Computed values

r²SCAN+SOC run on Zr2CN (space group Pmmm), neutral Zr vacancy (next to 2 C and 4 N), under +3% of biaxial strain in the (100) plane ({110} on the underlying cubic axes), 32-atom cell, from the pure elements (remark: doubtful: it includes the strain energy of another functional's geometry) finished: ΔEf = 4.85 eV
HSE06@PBE run on cubic LaOF (space group F-43m, cubic), (1 1 0) surface, 6.1-Å-thick slab finished: calculated smallest direct gap = 4.910 eV
r2SCAN run on ordered Sc0.6In0.4N (space group C2/m, monoclinic) (remark: without LO-TO splitting) finished: ω_max(Γ) = 594 1/cm
r2SCAN run on HfNbC2 (space group R-3m, rhombohedral), (10-10) surface, 4.6-Å-thick slab finished: D(E) averaged from about 0.2 eV below to about 0.2 eV above EF = 0.524 states/eV per atom
LDA run on rock-salt NaBr (space group Fm-3m), (110) surface, 4.2 Å film finished: EA = 2.53 eV; vs lab value: NaBr (Fm-3m): electron affinity = 0.4 eV (experimental parameter quoted from the review by Poole et al.)
PBE run on β-SiC, (1 1 0) surface, slab thickness 7.8 Å, H-passivated finished: E_vac − E_VBM = 5.11 eV
PBEsol run on AlGa3As3Sb (space group Pmm2, orthorhombic) finished: mean atomic volume = 24.1 Å3/atom
vdW-DF-C09 run on MgMnGe (space group P4/nmm, tetragonal), (1 0 0) surface, 9.7-Å-thick slab finished: calculated VBM–CBM gap = 0.00 eV